monoclinic MnCa5O6 (space group C2/m, no. 12) by r²SCANh => calculated minimum vertical gap between the valence and conduction bands 3.96 eV, crystal density 3.68 g cm⁻³, decomposition energy (negative if stable) 19 meV atom⁻¹
monoclinic RuMgCe (space group C2/m, no. 12), (100) surface, sites: 2 by the study of adsorption in the RPA (on RPBE's orbitals and structures) => RPA energy of atop CO relative to its most stable non-atop site 0.07 eV
orthorhombic Ag2CuCa3 (space group Pnma, no. 62) by r²SCAN+rVV10 => enthalpy of formation -0.20 eV per atom
triclinic Ti3MgLa4O12 (space group P-1, no. 2) by r2SCAN => crystal density 6.17 g cm⁻³, decomposition energy (negative if stable) -1 meV atom⁻¹, atomization energy per atom 6.82 eV per atom, total DOS at the Fermi energy 0.15 per eV per atom
rhombohedral ordered Mg0.5Hg0.5Se0.5S0.5 (space group R3m, no. 160), interstitial nitrogen (N(i)) by the study of a defect (r²SCAN+rVV10, against HSE06's band edges) => defect formation energy (DFE) with E_F at the center of the band gap, under defect-favoring growth conditions 3.61 eV, midgap interstitial formation energy E_form relative to the elemental phase 2.58 eV
monoclinic ScCaH5 (space group C2/c, no. 15) by HSE06 => calculated energy band gap 2.13 eV
monoclinic Ti2Ga2Mg2O9 (space group Cc, no. 9), treated as non-magnetic by r²SCAN+U => volume 10.0 Å^3/atom
La24In7BO48 (space group Cm) by r²SCANh => volume 16.2 Å^3/atom
trigonal MnCu16Ca7S16 (space group P-3m1, no. 164), element: Mn by r²SCAN, harmonic => 1D u_rms(Mn) at 298 K (r2SCAN) 0.151 Å
rock-salt magnesium monosulfide by r2SCAN => volume 17.6 Å^3/atom; vs experiment: volume = 17.61 Å³/atom (diffraction)
monoclinic ordered TiGe0.5Si0.5 (space group P21/m, no. 11) by r2SCAN => compression modulus 145 GPa
tetragonal ordered Mg0.5Cd0.5Se (space group P-4m2, no. 115), thallium incorporated on the magnesium sublattice (Tl(Mg)) by the study of a defect (r²SCAN+rVV10, against HSE06's band edges, with one trapped carrier's self-interaction removed) => defect formation energy (DFE) with E_F at the center of the band gap, under defect-favoring growth conditions 0.32 eV
tetragonal HgAg2GeTe4 (space group I-4, no. 82), (110) surface by r2SCAN (remark: on (110), next to Ag, Hg and Te) => adsorption energy ΔE_ads of H2 dissociated into neighboring fragments, calculated with r2SCAN 0.51 eV
monoclinic DySbTe3 (space group P2/m, no. 10) by rev-vdW-DF2 => crystal density 6.58 g cm⁻³
KLaTiO4 (space group P4/nmm) by HSE06 => volume 14.2 Å^3/atom; vs experiment: volume = 14.20 Å³/atom (298 K, diffraction)
KRh2Sn (space group P63/mmc) by r2SCAN => compression modulus 55 GPa
KNaSmNbO5 (space group P4/nmm), (112) surface by r2SCAN => surface formation energy 0.74 J m-2
hexagonal cadmium(II) sulfide by DD-r²SCANH with spin-orbit coupling => calculated energy band gap 2.69 eV; vs experiment: band gap = 2.42 eV
UCoGa (space group P-62m), (0001) surface, slab: large by r2SCAN => r²SCAN adsorption energy of O -2.89 eV
cubic Zr7N8 (space group Fm-3m, no. 225), (100) surface by r2SCAN => surface formation energy 1.45 J m-2
WMo (space group Cmmm), (110) surface by PBEsol => surface formation energy 3.52 J m-2
NiZr3N3 (space group P4/mmm) by r2SCAN => volume 12.1 Å^3/atom
orthorhombic PdSrBa2 (space group Immm, no. 71) by r2SCAN => compression modulus 13 GPa
Bi24ScGa7O48 (space group Cm) by r²SCANh => calculated energy band gap 3.55 eV
orthorhombic GaPdDy (space group Pnma, no. 62) by r2SCAN => crystal density 9.67 g cm⁻³, decomposition energy (negative if stable) -38 meV atom⁻¹, total DOS at the Fermi energy 0.54 per eV per atom
triclinic Sm2As4O9 (space group P-1, no. 2) by PBE0 => enthalpy of formation -2.12 eV per atom
monoclinic InSbO4 (indium antimonate) (space group P2/c, no. 13), (10-1) surface by r2SCAN => surface formation energy 1.37 J m-2
orthorhombic Ni6MoHf (space group Pmm2, no. 25), (012) surface, treated as non-magnetic by r2SCAN => surface formation energy 2.51 J m-2
rhombohedral BaCo2(AsO4)2 (barium cobalt arsenate) (space group R-3, no. 148) by r²SCAN+U (remark: the magnetic order is undecided) => magnetization M 0.46 μB/atom
ScGeTe3 (space group P21/m) by HSE06 => calculated energy band gap 0.00 eV
tetragonal CoFe4V (space group P4/mmm, no. 123) by r2SCAN => magnetization M 1.74 μB/atom
PbBi2S4 (space group R-3m) by r²SCAN+rVV10 => crystal density 6.84 g cm⁻³, decomposition energy (negative if stable) 27 meV atom⁻¹, atomization energy per atom 3.42 eV per atom; vs experiment: PbBi2S4 (galenabismuthite, Pnma): density = 7.04 g/cm³ (298 K)